First-principles data

Crystal & Symmetry & Case & Method & Mean atomic volume [A^3/atom] & measured \\
\hline
TiCoCuZn & F-43m & - & HSE06 hybrid DFT & 13.3 & - \\
W3MoO12 & I4mm & -2.4% uniaxial strain along [100] & r2SCAN meta-GGA & 13.9 & - \\
RhAuCu4 & Pmmm & - & r2SCAN meta-GGA & 13.0 & - \\
Cr2CN & P-6m2 & - & r2SCAN meta-GGA & 8.2 & - \\
SnSi2 & Fm-3m & - & optB86b-vdW & 23.5 & - \\
Mg2In3MnS8 & R-3m & - & CHGNet 0.3.0 (machine-learned potential) & 22.1 & - \\
MgGa2O4 & Cmce & - & HSE06 hybrid DFT & 10.9 & - \\
Sc3Zn4Si2 & P-62m & - & DFT (PBEsol) & 16.0 & - \\
titanium diselenide & R-3m & - & rev-vdW-DF2 & 22.3 & TiSe2 (P-3m1): volume 21.80 Å³/atom (diffraction) \\
Zr5Te4 & I4/m & under biaxial strain of +0.8% in the (001) plane & r2SCAN meta-GGA & 25.7 & unstrained Zr5Te4 (I4/m): volume 24.74 Å³/atom (293 K, diffraction) \\
Ta2Cd & I4/mmm & - & LAK & 20.1 & - \\
MgAg2SnSe4 & I-42m & under biaxial strain of -0.75% in the (110) plane & r2SCAN meta-GGA & 27.2 & - \\